{"compound": "monoclinic Ga2O3", "method": "PBEsol", "volume per atom [Å3/atom]": 10.6, "experimental value": "volume 10.44 Å³/atom (273 K, diffraction)"}